First-principles data

rhombohedral WSSe in #160; PBE+D3(BJ); calculated largest energy gap near the Fermi level 0.843 eV; calculated E_gap (HOMO-LUMO) 0.843 eV; vs measured: WSSe (R3m): optical gap 1.84 eV (film, 1 layer, photoluminescence band centre)
rhombohedral Al3NO3 in #166, neutral N_i, periodic cell with 28 atoms; hybrid DFT (HSE06); calculated largest energy gap near the Fermi level 2.896 eV; calculated E_gap (HOMO-LUMO) 2.896 eV; net spin magnetization integrated over the cell 1 μB; largest atomic spin magnetic moment 0.488 μB
delafossite LuAgO2, Pb_Ag, 1/7 substitution; DFT (r2SCAN); calculated largest energy gap near the Fermi level 1.789 eV; calculated E_gap (HOMO-LUMO) 0.000 eV
MgZnSi2N4 in P21; HSE06@PBE; calculated largest energy gap near the Fermi level 5.152 eV; calculated E_gap (HOMO-LUMO) 5.152 eV
trigonal B3PSb2 in #156, neutral P_B (next to 3 P and 1 Sb), 54-atom supercell under +1% (0001) biaxial strain ({111} of the parent cubic lattice); HSE06@PBE; calculated largest energy gap near the Fermi level 0.640 eV; calculated E_gap (HOMO-LUMO) 0.640 eV
AgMnPO4 in P-1, Si substituting for P (site 1 of 2), 1 in 4; HSEsol; calculated largest energy gap near the Fermi level 2.062 eV; calculated E_gap (HOMO-LUMO) 0.140 eV; net spin magnetization integrated over the cell 19 μB; largest atomic spin magnetic moment 4.535 μB
ScInYGaN4 in P2/m; DFT (PBEsol); calculated largest energy gap near the Fermi level 0.230 eV; calculated E_gap (HOMO-LUMO) 0.230 eV
As2Se3, neutral As-on-Se antisite (site 1 of 2) in a sheet, 30-atom cell; PBE+D3(BJ); calculated largest energy gap near the Fermi level 0.883 eV; calculated E_gap (HOMO-LUMO) 0.309 eV